Simulation summary

## Ba3GaS4Cl [Pnma]
r²SCAN results
density ρ: 4.26 g/cm³
energy above the lowest-energy combination of other phases: -33 meV atom⁻¹
cohesive energy of the solid: 4.60 eV/atom

## HfZrCl8 [C2]
r2SCAN+rVV10 results
density ρ: 3.53 g/cm³
energy above the lowest-energy combination of other phases: 21 meV atom⁻¹
cohesive energy of the solid: 4.46 eV/atom

## W3Zn2O8 [No. 186]
r2SCAN+U results
density ρ: 9.31 g/cm³
energy above the lowest-energy combination of other phases: 47 meV atom⁻¹

## Ni2TiMg2 [No. 164]
r²SCAN results
density ρ: 4.42 g/cm³
energy above the lowest-energy combination of other phases: 151 meV atom⁻¹
cohesive energy of the solid: 3.61 eV/atom
N(EF): 0.79 per eV per atom

## Ga4NiDy [No. 63]
r²SCAN results
density ρ: 8.29 g/cm³
energy above the lowest-energy combination of other phases: 0 meV atom⁻¹
N(EF): 0.29 per eV per atom

## Au2Rb8O [No. 65]
r²SCAN results
density ρ: 3.19 g/cm³
cohesive energy of the solid: 1.84 eV/atom
N(EF): 0.302 per eV per atom

## wurtzite gallium monophosphide
r²SCAN results
density ρ: 4.13 g/cm³
energy above the lowest-energy combination of other phases: 10 meV atom⁻¹
cohesive energy of the solid: 3.63 eV/atom
measured: GaP (F-43m): cohesive energy = 3.61 eV per atom (with the zero-point energy taken out); GaP (cubic, F-43m): density = 4.138 g/cm³ (300 K)

## Hf3Si [No. 82]
r²SCAN results
density ρ: 11.79 g/cm³
energy above the lowest-energy combination of other phases: 54 meV atom⁻¹
cohesive energy of the solid: 6.48 eV/atom
N(EF): 0.92 per eV per atom

## Al5C3N [No. 194]
r2SCAN+rVV10 results
density ρ: 3.09 g/cm³
energy above the lowest-energy combination of other phases: 46 meV atom⁻¹
cohesive energy of the solid: 5.69 eV/atom
measured: Al5C3N (P63mc): density = 3.039 g/cm³ (X-ray density, X-ray diffraction)

## AuSb2 (gold diantimonide) [No. 205]
r²SCAN results
density ρ: 9.58 g/cm³
energy above the lowest-energy combination of other phases: -48 meV atom⁻¹
cohesive energy of the solid: 2.90 eV/atom
N(EF): 0.42 per eV per atom
measured: density = 9.98 g/cm³ (aurostibite, pyrite type, synthetic material)

## PbTl3Hf8C4 [No. 166]
r²SCAN results
density ρ: 13.39 g/cm³
energy above the lowest-energy combination of other phases: 36 meV atom⁻¹
cohesive energy of the solid: 6.35 eV/atom
N(EF): 0.23 per eV per atom

## SrHfS3 (strontium hafnium sulfide) [No. 148]
r²SCAN results
density ρ: 4.74 g/cm³
energy above the lowest-energy combination of other phases: 46 meV atom⁻¹
cohesive energy of the solid: 5.46 eV/atom

## In3BrCl3 [R3c]
r2SCAN+rVV10 results
density ρ: 4.62 g/cm³
energy above the lowest-energy combination of other phases: 155 meV atom⁻¹
cohesive energy of the solid: 2.82 eV/atom
N(EF): 0.53 per eV per atom

## TaLaLiKO5 [No. 129]
r²SCAN results
density ρ: 5.76 g/cm³
energy above the lowest-energy combination of other phases: -1 meV atom⁻¹
cohesive energy of the solid: 6.20 eV/atom

## AgTlGeTe3 [No. 9]
r²SCAN results
density ρ: 6.04 g/cm³
energy above the lowest-energy combination of other phases: 69 meV atom⁻¹
cohesive energy of the solid: 2.71 eV/atom

## NiMnAs [No. 129]
r²SCAN results
density ρ: 7.48 g/cm³
energy above the lowest-energy combination of other phases: 10 meV atom⁻¹
cohesive energy of the solid: 3.99 eV/atom
N(EF): 0.51 per eV per atom

## Cd2Nb2O7 (cadmium niobate) [No. 227]
r²SCAN results
density ρ: 6.19 g/cm³
energy above the lowest-energy combination of other phases: 13 meV atom⁻¹
cohesive energy of the solid: 5.52 eV/atom
measured: density = 6.2 g/cm³ (cubic)

## NiV3Zr2 [No. 166]
r²SCAN results
density ρ: 6.83 g/cm³
energy above the lowest-energy combination of other phases: 35 meV atom⁻¹
cohesive energy of the solid: 5.13 eV/atom
N(EF): 0.97 per eV per atom

## RhBO3 [No. 176]
r²SCAN results
density ρ: 5.23 g/cm³
energy above the lowest-energy combination of other phases: 170 meV atom⁻¹
cohesive energy of the solid: 5.62 eV/atom

## SnAl2ZnAs4 [No. 82]
r²SCAN results
density ρ: 4.65 g/cm³
energy above the lowest-energy combination of other phases: 5 meV atom⁻¹
cohesive energy of the solid: 3.35 eV/atom

## Nb2MnMg2O8 [No. 15]
r2SCAN+U results
density ρ: 4.68 g/cm³
energy above the lowest-energy combination of other phases: 4 meV atom⁻¹

## La4Sr3C14 [No. 71]
r²SCAN results
density ρ: 4.41 g/cm³
cohesive energy of the solid: 6.30 eV/atom
N(EF): 0.27 per eV per atom

## Sr3CaHgSi [P21/m]
r²SCAN results
density ρ: 4.33 g/cm³
energy above the lowest-energy combination of other phases: 39 meV atom⁻¹
cohesive energy of the solid: 2.54 eV/atom
N(EF): 0.52 per eV per atom

## Ba9AgCd4Sb9 [Pmc21]
r2SCAN+rVV10 results
density ρ: 5.83 g/cm³
energy above the lowest-energy combination of other phases: 12 meV atom⁻¹
cohesive energy of the solid: 3.38 eV/atom

## IrSc2Ba3O9 [No. 164]
r²SCAN results
density ρ: 6.67 g/cm³
energy above the lowest-energy combination of other phases: -51 meV atom⁻¹
cohesive energy of the solid: 5.99 eV/atom

## Ta2RuH [Immm]
rev-vdW-DF2 results
density ρ: 14.83 g/cm³
N(EF): 0.411 per eV per atom

## SnPtO4 [No. 31]
r²SCAN results
density ρ: 8.13 g/cm³
energy above the lowest-energy combination of other phases: 90 meV atom⁻¹
cohesive energy of the solid: 4.54 eV/atom

## InZn2Hf [No. 123]
r²SCAN results
density ρ: 9.93 g/cm³
energy above the lowest-energy combination of other phases: -12 meV atom⁻¹
cohesive energy of the solid: 3.18 eV/atom
N(EF): 0.30 per eV per atom

## Ba7Cd2Zn4Hf4O21 [I-4m2]
r²SCAN results
density ρ: 7.04 g/cm³
energy above the lowest-energy combination of other phases: 93 meV atom⁻¹
cohesive energy of the solid: 5.59 eV/atom

## V3Nb3O8 [No. 4]
r2SCAN+U results
density ρ: 5.89 g/cm³
energy above the lowest-energy combination of other phases: 49 meV atom⁻¹

## Cr2FeTe4 [No. 12]
r²SCAN results
density ρ: 6.50 g/cm³
energy above the lowest-energy combination of other phases: 52 meV atom⁻¹
cohesive energy of the solid: 3.27 eV/atom
N(EF): 0.30 per eV per atom

## CoFe2 [No. 63]
r²SCAN results
density ρ: 8.22 g/cm³
energy above the lowest-energy combination of other phases: 0 meV atom⁻¹
cohesive energy of the solid: 4.85 eV/atom
N(EF): 0.35 per eV per atom